First-principles data

[DFT-r2SCAN] BaMnSbAs [P4/nmm]: volume = 28.1 Å³/atom
[DFT-r2SCAN] Cu2GeMgSe4 [Pmn21]: volume = 22.6 Å³/atom
[DFT-PBE] SiO2 [C2/c]: volume = 13.7 Å³/atom [experiment: volume = 12.67 Å³/atom (298 K, diffraction)]
[DFT-r2SCAN] BeCLi2O4 [I-4]: volume = 7.5 Å³/atom
[DFT-r2SCAN] MnPdGa4 [F222]: volume = 15.1 Å³/atom
[DFT-r2SCAN] Bi5Dy4Mg [R-3m]: volume = 30.8 Å³/atom
[DFT-r2SCAN] Cs2Hg2I5Br [P1]: volume = 50.0 Å³/atom
[r2SCAN+rVV10] Cl4Cs2I2Mg [P4/mmm]: volume = 38.0 Å³/atom
[DFT-PBE] LiYAl2 [Cmcm]: volume = 19.9 Å³/atom
[DFT-r2SCAN] Ca2Ni7ZnB2 [R-3m]: volume = 12.6 Å³/atom
[DFT-r2SCAN] Co2SnY6 [Immm]: volume = 25.8 Å³/atom
[r2SCAN+U] huntite-type yttrium iron borate [R32]: volume = 10.0 Å³/atom
[r2SCAN+rVV10] Hg3O [P42/ncm]: volume = 24.4 Å³/atom
[r2SCAN+U] Sr2MnPoO6 [P21/c]: volume = 13.3 Å³/atom
[DFT-HSE06] α-beryllium sulfate: volume = 12.0 Å³/atom [experiment: volume = 11.59 Å³/atom (diffraction)]
[DFT-r2SCAN] Y2Pt2In [Cmmm], no spin: volume = 22.8 Å³/atom
[r2SCAN+U] gurimite (barium orthovanadate): volume = 15.9 Å³/atom [experiment: volume = 15.79 Å³/atom (diffraction)]
[DFT-r2SCAN] CsF6LiZr [P312]: volume = 18.6 Å³/atom
[PBE+U] Mn4F15 [C2]: volume = 14.5 Å³/atom
[DFT-PBE] MgTaS3 [Cmcm]: volume = 17.6 Å³/atom
[r2SCAN0] BeO3Si [Ama2]: volume = 12.0 Å³/atom
[r2SCAN+rVV10] stannous chloride [P31m]: volume = 26.0 Å³/atom [experiment: SnCl2 (Pnma): volume = 26.49 Å³/atom (diffraction)]
[DFT-PBEsol] silver bismuth telluride [Pnma]: volume = 31.8 Å³/atom [experiment: AgBiTe2 (P-3m1): volume = 29.89 Å³/atom (diffraction)]
[r2SCAN+rVV10] AsBe2CuS [P4/nmm]: volume = 14.8 Å³/atom
[DFT-r2SCAN] Ag3Fe5O9 [Cm]: volume = 12.2 Å³/atom
[DFT-r2SCAN] B2O6SbTl [Ama2]: volume = 13.1 Å³/atom
[DFT-r2SCAN] Li2MgS2 [P-3m1]: volume = 16.1 Å³/atom
[r2SCAN+rVV10] K2ZnBi2 [Ibam]: volume = 41.2 Å³/atom
[DFT-PBE] YNiO3 [Pnma]: volume = 10.8 Å³/atom
[DFT-r2SCAN] Ra3Bi2O6 [Cmcm]: volume = 20.4 Å³/atom
[DFT-r2SCAN] F7FeNi [P-1]: volume = 11.7 Å³/atom
[DFT-PBE] BMnO3 [R-3]: volume = 9.1 Å³/atom